DFT results

| crystal | space group | case | functional | remark | result | observed |
|---|---|---|---|---|---|---|
| Mg2Zn3S4Se | Imm2 | - | rMS-RPBEl | doubtful: it includes the strain energy of another functional's geometry | formation enthalpy -0.94 eV atom⁻¹ | - |
| TaVCSi | P-3m1 | - | PET-OMAD-S (machine-learned potential) | - | isotropic shear modulus μ (Hill approximation) 111.9 GPa; Hill-averaged Young's modulus 284.4 GPa; C11 310.8 GPa; C12 120.5 GPa; C13 173.3 GPa; C33 310.9 GPa | - |
| HfZrTa2Si2 | Cm | - | PET-MAD-S 1.6 (machine-learned potential) | - | formation enthalpy -0.69 eV atom⁻¹ | - |
| VW2MoSi8 | Pmmm | - | PBEsol | - | lowest Γ-point phonon frequency excluding acoustic modes (imaginary reported as negative) 150.8 cm-1; e-ph coupling constant 0.190; electron mean free path λ (300 K) 10.81 nm | - |
| BaRh2Mg3 | P6/mmm | - | optB88-vdW | - | theoretical band gap 0.00 eV | - |
| In3BP3Sb | Amm2 | - | AK13 | doubtful | average high-frequency dielectric constant 10.66; zero-frequency electronic refractive index (directional average) 3.266 | - |
| HfCu2In | Fm-3m | - | rMS-RPBEl | - | mean atomic volume 16.0 A^3/atom | - |
| SiGeN2 | Pmn21 | - | vdW-DF2 | - | electron effective mass 0.43 m0 | - |
| SrZrSb | I4/mmm | - | r2SCAN | - | lowest Γ-point phonon frequency excluding acoustic modes (imaginary reported as negative) 76.23 cm-1 | - |
| 10H-zinc sulfide | P63mc | (11-20) in-plane biaxial strain of -0.75% | PBEsol | - | E_strain 0.932 meV/atom; mean in-plane stress σ_∥ (positive = tensile) -1.030 GPa | - |
| delafossite PtCoO2 | - | - | r2SCAN | - | theoretical band gap 0.00 eV | band gap = 0 eV (delafossite 3R, metallic, no gap) |
| TiTaWAl | F-43m | - | HSE06 | - | mean atomic volume 16.2 A^3/atom | - |
| Li3Ag2AuAt6 | P31m | - | PET-MAD-S 1.6 (machine-learned potential) | - | isotropic shear modulus μ (Hill approximation) 2.22 GPa; Hill-averaged Young's modulus 6.40 GPa; largest normal-mode wavenumber at the simulation cell's Brillouin-zone center 264.9 cm-1; mixing enthalpy with respect to P3m1 LiAgAt2 and P3m1 LiAuAt2 -0.931 meV/atom; Poisson's ratio (Voigt–Reuss–Hill average) 0.444; speed of sound (longitudinal, polycrystalline) 1.882 km/s | - |
| Ga7PSb6 | I-4m2 | - | PBEsol | without LO-TO splitting | ω_max(Γ) 304 cm-1 | - |
| CaAgZn2 | R3m | - | PBEsol | - | room-temperature resistivity 15.8 micro-ohm cm | - |
| TiMo2TaSi4 | Pmm2 | ε_[010] = +1.5%, uniaxial | HISS | - | theoretical band gap 0.00 eV | - |